DFT results

| Formula | Space group | System | observed | Method | Remark | Result |
|---|---|---|---|---|---|---|
| hexagonal Ga2PdAgTi2 | P-6m2 | at a pressure of 12 GPa | - | N12 | - | density of states within about 0.2 eV of the Fermi energy 0.708 states/eV per atom |
| rhombohedral Ga5N3Sb2 | R3m | - | - | HSE | - | ΔEf -0.2 eV/atom |
| cubic TlPtTiLi | F-43m | - | - | HSE | doubtful: it includes the strain energy of another functional's geometry | ΔEf -0.6 eV/atom |
| CuAu-type InCuS2 | - | - | InCuS2 (I-42d): volume = 21.22 Å³/atom (diffraction) | BEEF-vdW | - | cell volume per atom 22 Å³ per atom |
| rhombohedral ordered In0.8Al0.2Sb | R3m | - | - | MACE-MPA-0 (machine-learned potential) | - | C44 15.26 GPa; VRH Poisson's ratio 0.312; Vickers hardness HV from an empirical formula 2.703 GPa; longitudinal sound velocity vl (polycrystalline) 3.543 km s⁻¹; polycrystalline transverse sound velocity 1.851 km s⁻¹; θD from the mean sound velocity 188.8 K |
| rhombohedral SnPbSSe | R3m | at a pressure of 1.5 GPa | - | PET-OMAD-S (machine-learned potential) | without LO-TO splitting | top zone-centre optical mode 220 cm-1 |
| NaIrSe2 | R-3m | - | - | GGA-PBEsol | - | cell volume per atom 20 Å³ per atom |
| tetragonal ZnMgGeS4 | I-4 | +2.4% strain applied along the [110] axis | - | GGA-PBEsol | - | E_strained − E_unstrained 2.227 meV atom⁻¹; uniaxial stress (+ tensile, − compressive) 1.386 GPa |
| trigonal InNiAu2Cu | P3m1 | - | - | r²SCAN | - | cell volume per atom 17 Å³ per atom |
| beta-W | - | biaxial ε∥ = +1.2%, (110) plane | unstrained W (Pm-3n): volume = 16.42 Å³/atom (diffraction) | MACE-MPA-0 (machine-learned potential) | - | cell volume per atom 16 Å³ per atom |
| orthorhombic CuV5 | Cmmm | - | - | PET-OMat-S (machine-learned potential) | - | G_Hill 45.39 GPa; Hill-averaged Young's modulus 124.7 GPa; VRH Poisson's ratio 0.374; longitudinal sound velocity vl (polycrystalline) 5.814 km s⁻¹; polycrystalline transverse sound velocity 2.610 km s⁻¹; θD from the mean sound velocity 370.7 K |
| rhombohedral ZnPb4S4Se | R3m | - | - | SevenNet-l3i5 (machine-learned potential) | - | cell volume per atom 26 Å³ per atom |